First-principles data

When Cs4MnCu3F12 (Im-3m) is calculated with PBE+U, the cell parameter a is 8.578 Å.

We ran r2SCAN on CuNi (P4/nmm) and found that its magnetic moment is 0.29 μB/atom.

We ran PBEsol on MgIn2HfO6 (P-3m1) (+0.75% uniaxial strain along [11-20]) and found that its mean atomic volume is 12.6 Å³/atom.

When GeSi2N4 (Pm) (-3% uniaxial strain along [010]) is calculated with HSE06@PBE, the calculated direct gap Eg,dir is 5.340 eV.

When PdNiSi4 (R-3m) is calculated with PBEsol, the DOS within ~0.2 eV of EF is 0.338 states/eV per atom.

When Nb2W2As3P5 (Cm) (+1% uniaxial strain along [010]) is calculated with PET-OMat-S (machine-learned potential), the elastic strain energy is 1.107 meV atom⁻¹ and the stress along the uniaxial loading direction (positive for tension) is 2.046 GPa.

When In2GaAlN4 (Pm) (+2% uniaxial strain along [010]) is calculated with r2SCAN, the cell parameter a is 5.461 Å, the cell length b is 3.403 Å, the c-axis length is 5.739 Å, the mass density is 5.954 g/cm3, the ⟨dNN⟩ is 1.968 Å and the min. Al–1NN distance is 1.862 Å.

When BaSnS2 (P21/c) (+1% biaxial strain in the (010) plane) is calculated with LDA, the cell parameter a is 6.054 Å, the cell length b is 11.80 Å, the c-axis length is 6.206 Å, the mass density is 4.838 g/cm3, the ⟨dNN⟩ is 2.666 Å and the min. S–1NN distance is 2.513 Å. Experimentally, BaSnS2 (monoclinic, P21/c) has a = 6.092, b = 12.162, c = 6.246 Å (P21/c setting, powder XRD, on the paper's own axes). Experimentally, unstrained BaSnS2 (monoclinic, P21/c) has a density of 4.65 g/cm³ (calculated from X-ray cell).

When PbZrTa2Se8 (Cm) is calculated with PBEsol, the mean atomic volume is 27.9 Å³/atom.

We ran GW (G0W0 from LDA) on GeTiO3 (Pm-3m) (remark: doubtful: the step to a band edge, which was taken from another method's bands, may not hold here) and found that its calculated band gap is 3.20 eV.

We ran PBE on BaHfGe2Cl (Cc) (-1.2% uniaxial strain along [100]) and found that its DOS within ~0.2 eV of EF is 0.418 states/eV per atom, its elastic strain energy is 0.703 meV atom⁻¹ and its stress along the uniaxial loading direction (positive for tension) is -0.567 GPa.

We ran LDA on zinc-blende SiGe (F-43m) (+2.4% biaxial strain in the (110) plane) and found that its calculated direct gap Eg,dir is 0.491 eV.